pyrite-type N2Si, Ru at the Si position (Ru_Si), 25% Ru by r²SCAN => unit-cell edge length a 4.557 Å, average distance from the impurity site to the 6 nearest atoms 2.015 Å, relative change in mean atomic volume 8.098 %
WTi2IrO8 (Cmm2), F substituting for O (site 2 of 4), 3.12% F by GGA-PBEsol (remark: doubtful: the cell isn't fully relaxed) => electronic density of states near the Fermi level (within about 0.4 eV) 0.269 states/eV per atom
6H-carborundum (#186), Mn at the Si position (Mn_Si) (site 3 of 3), 1 in 24 by HSE => calculated largest energy gap near the Fermi level 0.469 eV, total spin magnetic moment of the cell 3 μ_B, maximum atom-resolved spin moment 2.998 μ_B; vs measured: undoped SiC (6-layer polytype, P63mc): band gap 3.02 eV (an indirect gap, less the exciton's binding energy, at 4.2 K, by photoluminescence)
B5Cu3Pt9 (#189), neutral B-on-Pt antisite (B_Pt) (3-fold site), 34-atom cell by GGA-PBEsol => electronic density of states near the Fermi level (within about 0.4 eV) 0.337 states/eV per atom
full-Heusler AuBa2Sb by PBE0-1/3 => K0 33 GPa
calcium titanate-type magnesium aluminium oxide, Na at the Mg position (Na_Mg), 1 in 6 by TASK => total spin magnetic moment of the cell 0.993 μ_B, maximum atom-resolved spin moment 0.282 μ_B
CoNi3Ag2Al6 (I4mm) by HISS => electronic density of states near the Fermi level (within about 0.4 eV) 0.286 states/eV per atom, energy relative to the composition-weighted average of Co2AgAl3 and Ni2AgAl3 in their P4/mmm forms 31.55 meV atom⁻¹
Al3Ca3NiSi2(10-10) (#189), 11.8 Å film by PET-OMat-S (machine-learned potential) => E_surf 0.99 J/m²
CoH6K2O8P2 (#12) by GGA-PBEsol => maximum atom-resolved spin moment 2.566 μ_B
Hf5N4 (R-3m) by GGA-PBEsol => atomic volume 12.6 Å³/atom
CoCu2Ni3, (0001) surface slab, about 12 Å thick, with Ru for the outermost Ni by GGA-PBEsol (remark: doubtful) => electronic density of states near the Fermi level (within about 0.2 eV) 1.146 states/eV per atom
Zr2Nb (P4/nmm), neutral Zr vacancy (13-fold site), 24-atom cell by SG4 => electronic density of states near the Fermi level (within about 0.4 eV) 1.446 states/eV per atom
BiCs4Cu2Sb (#38), Zn at the Cu position (Zn_Cu), 12.5% Zn by GGA-PBEsol (remark: doubtful: the moment doesn't fit the electron count, so bands are partly filled on this k-mesh) => total spin magnetic moment of the cell 0.750 μ_B, maximum atom-resolved spin moment 0.063 μ_B
ordered RbBe4As2.5P0.5 (#10) by HLE17 => calculated VBM–CBM gap 0.73 eV
Ga4IrRh2Sr(10-10) (#166), 4.8 Å film by GGA-PBEsol (remark: doubtful: the cells may differ in a second way, such as a distortion that only some of them made, so their differences needn't come from the stated change) => E_surf 1.52 J/m²
Ca2LaO6Ta (#12) by HISS => calculated smallest direct gap 5.960 eV
ordered Mg0.5Cd0.25Zn0.25O (#123), neutral Zn vacancy defect (v_Zn), 32-atom cell, from the pure elements by DFT-LDA (remark: doubtful: it includes the strain energy of another functional's geometry) => ΔEf 3.44 eV
Ag2HgOSeSiTe2 (#8) by GGA-PBEsol (remark: doubtful: the gap is so narrow that the bands may be inverted) => harmonic mean of the directional hole effective masses 0.314 m0
Rh2AgZn3 (Cmmm), neutral Ag-on-Zn antisite (14-fold site), 24-atom cell, from the pure elements by WC (remark: doubtful: it includes the strain energy of another functional's geometry) => ΔEf 1.21 eV
As2Ca(010) (#62), 3.8 Å film by DFT-LDA => electron affinity (EA) 4.20 eV
Mg2C3 (Pnnm), (001) surface, 9.3 Å film by r²SCAN => electron affinity (EA) 2.40 eV
BaGaGeH(11-20) (#156), 8.6 Å film by HSE => IP 3.85 eV
β-platinic oxide(001), 6.3 Å film by GGA-PBEsol => WF 5.66 eV
Ca2IrRh3 (#166), neutral Rh-on-Ir antisite (Rh_Ir), 24-atom cell by r²SCAN => average nearest-neighbor outward relaxation at the defect site 0.022 Å, maximum atomic displacement in the host lattice 0.049 Å
Ge7Ti4Zn (#119), Si at the Ge position (Si_Ge) (site 3 of 5), 14.3% Si by DFT-LDA => electronic density of states near the Fermi level (within about 0.4 eV) 0.397 states/eV per atom
Au2Cu4Pt3(100) (#12), 12.0 Å film by r²SCAN => E_surf 1.73 J/m²
AgBiCu2Se4 (#42) by r²SCAN => atomic volume 25.0 Å³/atom
dicobalt diphosphate (Co2P2O7) (#14), neutral O vacancy defect (v_O) (site 3 of 4), 44-atom cell by HSE (remark: not the ground state) => average nearest-neighbor outward relaxation at the defect site -0.074 Å, maximum atomic displacement in the host lattice 0.603 Å
B2Ga2InN5 (#1) by PET-OMat-S (machine-learned potential) => GH 127.4 GPa, Young's modulus (Voigt–Reuss–Hill average) 315.8 GPa, frequency of the highest optical mode at Γ in the computed cell 977.9 cm-1, energy relative to the composition-weighted average of InGa4N5 and InB4N5 in their Cm forms 101.2 meV atom⁻¹, νH 0.239, longitudinal acoustic velocity (polycrystalline average) 7.927 km/s
K2HN3C3O3 (#63), neutral C vacancy defect (v_C) (site 1 of 2), 24-atom cell, from the pure elements by GGA-PBEsol => ΔEf 3.81 eV
Pd8Pt2Sn(001) (#12), 11.9 Å film by r²SCAN => electronic density of states near the Fermi level (within about 0.2 eV) 1.314 states/eV per atom
ClF3Sn2 (#198), neutral interstitial Cl (Cl_i), 24-atom cell, from the pure elements by DFT-LDA (remark: doubtful: it includes the strain energy of another functional's geometry) => ΔEf -0.21 eV